Computed values

Compound & Space group & System & Functional & Remark & Result & experimental value \\
\hline
L10 FePt & P4/mmm & - & DFT (LDA) & - & V/N 13.0 Å³/atom & volume 13.80 Å³/atom (diffraction) \\
orthorhombic Y$_{4}$AsBiSb$_{2}$ & Cmmm, orthorhombic & biaxially strained by -2.4% in the (001) plane & DFT-r2SCAN & - & V/N 28.0 Å³/atom & - \\
rhombohedral Sn$_{3}$PO$_{4}$F$_{3}$ & R3, rhombohedral & - & DFT-r2SCAN & - & lowest optical phonon frequency at Γ (imaginary shown as negative) 61.22 cm⁻¹; orientationally averaged electronic relative permittivity ε$_{r}$,∞ 3.373; isotropically averaged refractive index n(λ → ∞) 1.837; birefringence (n$_{e}$ − n$_{o}$) -0.004 & size of the birefringence 0.027 (at 546 nm, polarizing microscope with Berek compensator) \\
monoclinic HfSe$_{3}$ & P2$_{1}$/m, monoclinic & - & r2SCAN+D3(BJ) & - & calculated band-gap energy 0.53 eV & band gap 1.02 eV \\
Al3PAs2 & P3m1 & +1% uniaxial strain along [1-100] & DFT-HSE06 & - & calculated band-gap energy 2.03 eV & - \\
monoclinic Ca$_{4}$TeSF$_{4}$ & C2/m, monoclinic & - & DFT-r2SCAN & - & V/N 19.7 Å³/atom & - \\
tetragonal Ru$_{2}$ScSrGe$_{2}$ & P4mm, tetragonal & - & AM05 & - & V/N 20.7 Å³/atom & - \\
cubic AlPt$_{3}$ & Fm$\bar{3}$m, cubic & in the Cu$_{3}$Al lattice & optPBE-vdW & without LO-TO splitting & highest optical phonon frequency at Γ 326 cm⁻¹ & - \\